Computed values

## orthorhombic tin selenide (space group Pnma), two-dimensional crystal, 1 layer
DFT (LDA) results
calculated VBM–CBM gap: 1.02 eV
experiment: SnSe (alpha phase monolayer, staggered black-phosphorus type, Pnma): band gap = 2.12 eV (monolayer, film, 4.2 K, scanning tunneling spectroscopy)

## Ba5Ga5Sn (space group P-6m2), substitutional silicon impurity at the gallium site (3-fold site), 1 in 20
DFT (r2SCAN) results
lattice parameter a: 5.995 Å
cell parameter along the c axis: 10.98 Å
average bond length at the dopant site (3 nearest neighbors): 2.618 Å
change in average atomic volume: -0.313 %

## TiAuZn2 (space group F-43m), (110) surface, 8.8 Å film
r2SCAN+SOC results
work function: 4.57 eV

## Ta4ReWMn2 (space group Pmm2)
BEEF-vdW results
enthalpy of formation: -0.24 eV per atom